Calculations on rhombohedral MgTiF₆ (space group R3̄, rhombohedral) with HSEsol yield a calculated lowest direct band-gap energy E_dir of 6.975 eV.
With DFT-HSE06, we obtain for monoclinic Cd₃Sn₃Bi₂AsSb₃ (space group Cm, monoclinic) a calculated E_gap of 0.00 eV.
Calculations on rhombohedral InGaAl₂N₄ (space group R3̄m, rhombohedral) ((0001) plane strained biaxially by +1%) with DFT-r2SCAN yield a unit cell dimension a of 3.029 angstrom, a c-axis length of 29.57 angstrom, a calculated density of 6.245 g/cm^3, an avg. NN distance rNN of 2.107 angstrom, a shortest N–neighbor distance in the first coordination shell of 2.068 angstrom and a first-shell N bond distance (max.) of 2.276 angstrom.
With DFT-PBEsol, we obtain for NaO (space group P63/mmc) (at 4.5 GPa) a calculated E_gap of 2.05 eV.
With PET-OMAD-S (machine-learned potential), we obtain for fergusonite LaNbO₄ ((001) plane strained biaxially by -1.2%) a mean atomic volume of 13.8 Å³/atom. Experiment gives unstrained LaNbO4 (C2/c) a volume of 13.95 Å³/atom (diffraction).
Calculations on rhombohedral Mg₂CdHg₄S₇ (space group R3m, rhombohedral) with DFT-HSE06 (remark: without LO-TO splitting) yield a top zone-centre optical mode of 384 cm-1.
Calculations on Cu2Co2PtNi (space group P4/mmm) with PBEsol+DMFT yield a largest long-lived d-shell local moment in the paramagnetic state of 1.483 μB, a largest instantaneous d-electron local moment of 1.824 μB and a mass enhancement m*/m of 4.651.
Calculations on tetragonal Ag₃BiTe₄ (space group I4̄2m, tetragonal) with PET-OMAD-S (machine-learned potential) yield an elastic constant C44 of 9.97 GPa, a Poisson's ratio from the Hill-averaged bulk and shear moduli of 0.423, a vL (polycrystal) of 2.825 km/s, a transverse acoustic velocity vT in polycrystalline form of 1.033 km/s and a Debye characteristic temperature from elastic data of 109.0 K.
With DFT-PBEsol, we obtain for tetragonal Au₂PdIn (space group I4̄m2, tetragonal) a lowest zone-center optical phonon frequency (negative if imaginary) of 82.68 cm-1, a phonon-limited basal-plane resistivity at 300 K of 11.12 μΩ-cm, a phonon-limited resistivity along the c axis at 300 K of 7.260 μΩ-cm, an electron-phonon coupling constant λ of 0.375 and an electronic mean free path ℓ at 300 K of 11.22 nm.
With HSE06+D3, we obtain for VNbO5 (space group P4/nmm) a lowest zone-center optical phonon frequency (negative if imaginary) of 55.72 cm-1.
Calculations on orthorhombic Mg₂CdTe₃ (space group Cmc2₁, orthorhombic) with DFT-r2SCAN yield an εs of 8.2.
Calculations on InGa4P4Sb (space group Cm) with DFT-r2SCAN yield a formation enthalpy of -0.40 eV/atom.
Calculations on tetragonal CoAuSn₄ (space group P4/mmm, tetragonal) with DFT-PBEsol (remark: without LO-TO splitting) yield a top zone-centre optical mode of 173 cm-1.
Calculations on Ag2HgSnS2Se2 (space group Fmm2) with MS2 (remark: doubtful: it includes the strain energy of another functional's geometry) yield a formation enthalpy of -0.19 eV/atom.
With DFT-r2SCAN, we obtain for tetragonal SrAl₂Te₄ (space group I422, tetragonal) (remark: without LO-TO splitting) a top zone-centre optical mode of 353 cm-1.
Calculations on Ti6GaAs2 (space group P-62m) with PET-OMat-S (machine-learned potential) (remark: without LO-TO splitting) yield a top zone-centre optical mode of 328 cm-1.